Computed values

Within DFT (PBEsol), w-BN is found to have a lattice parameter a of 2.540 Å and a lattice parameter c of 4.202 Å. Experimentally, it has a = 2.56, c = 4.23 Å (wurtzite).
The (100) face of Mn₂FeGe (Ama2) (t_film = 4.2 Å) was studied in DFT (PBE), where its magnetization M equals 2.18 μB per atom.
Within r2SCAN meta-GGA, the (100) face of YCu₂Ge₂ (I4/mmm) (t_film = 8.0 Å) is found to have a vacuum work function of 4.26 eV.
The (110) face of chalcopyrite CdGeAs₂ (t_film = 4.2 Å) was studied in HSE06+D3(BJ), where its E_vac − E_CBM equals 4.17 eV.
A Ga atom occupying a Si lattice site in MnP-type PdSi (dopant: Ga, 25%) was studied in DFT (PBE), where its lattice parameter a equals 5.736 Å, its b equals 3.373 Å, its lattice parameter c equals 6.315 Å, its ⟨d_NN⟩ (dopant site, 8-fold coordination) equals 2.646 Å and its per-atom volume change ΔV/V_0 equals 1.491 %.
The (010) face of monoclinic HfO₂ (P2₁/c) (t_film = 10.3 Å) was studied in TPSS, where its computed smallest direct gap equals 1.965 eV. Experimentally, bulk HfO2 (monoclinic, P21/c) has a smallest direct gap of 5.61 eV (powder, 300 K, diffuse reflectance).
In4B2As3P3 (P1) was studied in DFT (PBEsol), where its crystal density equals 5.222 g/cm³, its mean nearest-neighbour (NN) spacing equals 2.196 Å, its lattice parameter a equals 6.737 Å, its b equals 6.753 Å, its lattice parameter c equals 6.859 Å and its avg. NN distance (As) equals 2.166 Å.
Within rVV10, Ge₂SbGaTe₂Se₃ (P3m1) (remark: doubtful: the cell and its end members may not have kept one structure) is found to have a Ge₂SbGaTe₅–Ge₂SbGaSe₅ mixing energy (P3m1 endmembers as reference) of 14.23 meV per atom.
The (11-20) face of InNbSi₂ (R3m) (t_film = 6.9 Å) was studied in PET-MAD-S 1.6 (machine-learned potential), where its surface energy per unit area equals 1.01 J m-2.
The (110) face of zincblende FeN (F-43m) (t_film = 10.5 Å) was studied in DFT (PBE) (remark: doubtful), where its vacuum work function equals 5.08 eV.
BaPbO3 (Imma) was studied in RPBE, where its computed largest spacing between adjacent energy levels near the Fermi level equals 0.205 eV and its computed HOMO-LUMO gap equals 0.205 eV.
Within r2SCAN+D3(BJ)-ATM, the (001) face of VO₂(B) (t_film = 18.5 Å) is found to have an electronic DOS in a window of about ±0.2 eV centered on the Fermi energy of 0.325 states/eV per atom, an electron spin polarization in an energy window around E_F of 100 % and a max. atomic spin moment m_s of 1.014 Bohr magnetons.
Within DFT-LDA, an isolated sheet of MoO₃-II (layer count 3) is found to have a valence band maximum below the vacuum level of 8.56 eV. As measured, MoO3 (Pnma) has an ionisation energy of 9.5 eV.
Within DFT (PBE), the (010) face of ordered Ge₀.₅Si₀.₅O₂ (Cmmm) (t_film = 6.2 Å) is found to have an E_vac − E_CBM of 5.66 eV.
An isolated sheet of ordered PtSe₀.₇₅S₀.₇₅Te₀.₅ was studied in PBE+D3(BJ), where its mixing energy relative to isostructural Pt₂Se₃Te and Pt₂S₃Te sheets equals 2.177 meV per atom.
PtNiTe₂ (R3m) was studied in MACE-MPA-0 (machine-learned potential), where its bulk modulus K equals 41 GPa.
Within r2SCAN meta-GGA, a neutral Al-on-Ge antisite in SrAlGe (P-6m2) (24-atom cell, from the pure elements) is found to have an energy of formation of 0.74 eV.
Within DFT (PBEsol), a N atom occupying an O lattice site (site 1 of 3) in ScLuAl₂O₆ (P-3m1) (1 out of 18) (remark: doubtful: it includes the strain energy of another functional's geometry) is found to have an energy of substitution of 5.54 eV.
The (110) surface of Cs2BrI (P4/mmm) (12.4 Å film) was studied in DFT (PBEsol), where its computed smallest direct gap equals 3.734 eV.
Within MACE-MPA-0 (machine-learned potential), the (11-20) face of AlInO₃ (R3c) (t_film = 7.7 Å) is found to have a surface energy per unit area of 1.22 J m-2.
Within PET-OMat-S (machine-learned potential), TaNb₂C₃ (P-3m1) is found to have a V/N of 11.4 Å3/atom.
Within DFT (PBE), the (100) face of AgAl₅ (C2/m) (t_film = 7.1 Å) (remark: doubtful) is found to have an electronic DOS in a window of about ±0.2 eV centered on the Fermi energy of 0.499 states/eV per atom.
Within DFT (PBEsol), the (11-20) face of CuInSe₂ (R3m) (t_film = 8.2 Å) is found to have a computed electronic band gap of 0.33 eV. In experiments on bulk CuInSe2 (phase not stated), the band gap is 1.05 eV (77 K, luminescence).
Within WC, CuO (P4₂/mmc) is found to have an electronic DOS in a window of about ±0.2 eV centered on the Fermi energy of 0.561 states/eV per atom and a ⟨v_F⟩ of 2.955 10⁵ m/s.